Simulation summary

Al1 Ga2 O6 Sc1 [R3]
functional: DFT-LDA
remark: without LO-TO splitting
highest zone-center phonon: 695 cm-1

ThCr2Si2-type LaPd₂As₂, under biaxial strain of +2% in the (001) plane
functional: DFT-LDA
remark: without LO-TO splitting
highest zone-center phonon: 244 cm-1

2H-silicon carbide, under biaxial strain of -1.5% in the (0001) plane
functional: GFN1-xTB (tight binding)
remark: without LO-TO splitting
highest zone-center phonon: 723 cm-1
measured: unstrained SiC (3-layer polytype, F-43m): highest zone-centre phonon = 795 cm⁻¹ (Raman)

germanium selenide (GeSe), free-standing 2D crystal, both in-plane lattice constants changed by +0.5%
functional: DFT-LDA
remark: without LO-TO splitting
highest zone-center phonon: 240 cm-1

wurtzite AlSb [P63mc], -4.5% biaxial strain in the (0001) plane
functional: DFT (PBEsol)
remark: without LO-TO splitting
highest zone-center phonon: 340 cm-1
measured: unstrained AlSb (F-43m): highest zone-centre phonon = 319 cm⁻¹ (infrared reststrahlen reflectivity)

silicon diselenide (SiSe₂) [I4̄2d]
functional: r2SCAN+D3(BJ)
remark: without LO-TO splitting
highest zone-center phonon: 452 cm-1
measured: SiSe2 (bulk chain structure of edge-sharing tetrahedra, Ibam): highest zone-centre phonon = 515 cm⁻¹ (Raman)

ordered Mg₀.₅Cd₀.₅S [R3m], under biaxial strain of +2% in the (0001) plane
functional: DFT (PBEsol)
remark: without LO-TO splitting
highest zone-center phonon: 329 cm-1

ordered MoSe₁.₂₅Te₀.₇₅ [P3m1]
functional: PET-MAD-S 1.6+D3(BJ) (machine-learned potential)
remark: without LO-TO splitting
highest zone-center phonon: 344 cm-1

PtNiCuAl [P4mm]
functional: MACE-MPA-0 (machine-learned potential)
remark: without LO-TO splitting
highest zone-center phonon: 253 cm-1

SiS2-type beryllium chloride, +2% biaxial strain in (100), no Poisson relaxation
functional: MACE-MPA-0+D3(BJ) (machine-learned potential)
remark: without LO-TO splitting
highest zone-center phonon: 664 cm-1

As1 Li1 Rh2 [Fm3̄m], under 12 GPa
functional: optB88-vdW
remark: without LO-TO splitting
highest zone-center phonon: 455 cm-1

Co3 Pd1 [P6̄m2]
functional: MACE-MPA-0 (machine-learned potential)
remark: without LO-TO splitting
highest zone-center phonon: 245 cm-1

TiWAl2 [Pmmm]
functional: EAM (force field)
remark: without LO-TO splitting
highest zone-center phonon: 280 cm-1

ScInO3 [R32]
functional: SevenNet-0 (machine-learned potential)
remark: without LO-TO splitting
highest zone-center phonon: 586 cm-1

As2 Be2 Ca1 [P3̄m1]
functional: r2SCAN meta-GGA
remark: without LO-TO splitting
highest zone-center phonon: 478 cm-1

Mg6SeTe5 [Cm]
functional: PET-MAD-S 1.6 (machine-learned potential)
remark: without LO-TO splitting
highest zone-center phonon: 289 cm-1